Computed values

NbTaNa2O6 (No. 146)
functional: r²SCAN+D3(BJ)
bulk modulus K: 93 GPa

NbRuCoAl (P4mm)
functional: LDA (VWN)
average DOS within approximately ±0.2 eV of the Fermi level: 0.711 states/eV per atom
average electron speed at the Fermi level: 2.938 10⁵ m/s

In5PAs4 (R3m)
functional: DFT-PBEsol
average volume per atom: 27.6 Å^3/atom

MoSiC2 (No. 186), H_i^{×}, 32-atom cell
functional: DFT-PBE
largest displacement of a host atom: 0.054 Å

Ga3AlO6 (No. 8)
functional: PBE+D3(BJ)
remark: doubtful: it includes the strain energy of another functional's geometry
formation enthalpy: -2.17 eV per atom

sodium niobium oxide (No. 161)
functional: MACE-MPA-0 (machine-learned potential)
average volume per atom: 12.6 Å^3/atom
experimental value: volume 11.93 Å³/atom (84 K, diffraction)

NbAsP (C2/m), neutral As-on-Nb antisite, 36-atom cell
functional: DFT-PBEsol
average DOS within approximately ±0.4 eV of the Fermi level: 0.254 states/eV per atom

Al2GaP3 (No. 44), (010)-oriented surface, 11.7 Å film
functional: PET-OMAD-S (machine-learned potential)
surface energy σ: 1.05 J/m^2

hexagonal lutetium disilicide, V_Si^{×}, 36-atom cell, Si-rich
functional: optB88-vdW
remark: doubtful: it includes the strain energy of another functional's geometry
formation energy E_f: -1.50 eV

olivine lithium iron(II) arsenate
functional: DFT-HSE06
remark: not the ground state
theoretical Eg: 2.44 eV

GaInSSe (No. 156), 2D sheet, 1 layer
functional: HSE06@PBE
theoretical direct band gap: 2.189 eV

NbS2 (P63/mmc), neutral N interstitial, 24-atom cell, Nb-rich
functional: r²SCAN+rVV10
remark: doubtful: it includes the strain energy of another functional's geometry
formation energy E_f: 1.38 eV

MoHfN2 (No. 58), (100)-oriented surface, 10.1 Å film
functional: DFT (LDA)
work function: 4.00 eV

Sn3CuAu2 (No. 36), As_Sn (next to 4 Au and 2 Cu), 16.7% As
functional: DFT (LDA)
remark: doubtful
b-axis lattice constant: 22.18 Å

Hf2SnBaO6 (No. 25)
functional: DFT-r2SCAN
a-axis lattice constant: 4.144 Å
b-axis lattice constant: 8.285 Å
unit cell dimension c: 4.165 Å

Heusler AlTiNi2, V_Ti^{×}, 32-atom cell, from the pure elements
functional: MACE-MPA-0 (machine-learned potential)
formation energy E_f: 2.51 eV

Ta2PdS3Se3 (No. 8), 2D sheet, 1 layer
functional: PBE+D3(BJ)
average DOS within approximately ±0.2 eV of the Fermi level: 0.147 states/eV per atom

AuCuIn (Cmcm)
functional: SevenNet-l3i5 (machine-learned potential)
softest optical mode frequency at q = 0 (negative if unstable): 32.87 cm-1

AlGaNAs (No. 156), (11-20)-oriented surface, 7.0 Å film
functional: DFT-r2SCAN
remark: doubtful: it includes the strain energy of another functional's geometry
surface energy σ: 0.05 J/m^2

Ga2AlP2As (P3m1), (11-20) surface, 3.9 Å film
functional: PBE0@PBE
electron affinity: 3.10 eV

Al6Fe (No. 63), O_i^{×}, 28-atom cell
functional: DFT-PBEsol
average DOS within approximately ±0.4 eV of the Fermi level: 0.358 states/eV per atom

CrB-type nickel monoboride
functional: PET-OMat-S (machine-learned potential)
formation enthalpy: -0.22 eV per atom
experimental value: formation enthalpy -46.4 kJ/mol, or -0.24 eV/atom (orthorhombic, 298 K)

KCsTeCl6 (No. 216), V_Cl^{×}, 36-atom cell
functional: DFT-HSE06
theoretical electronic gap between occupied and empty levels: 1.688 eV
highest spin moment of any atom: 0.406 μB

In3TlS4 (No. 121)
functional: optB86b-vdW
remark: doubtful: the cell and its end members may not have kept one structure
excess enthalpy over a mechanical mixture of I4/mcm TlS and I4/mcm InS: 95.87 meV per atom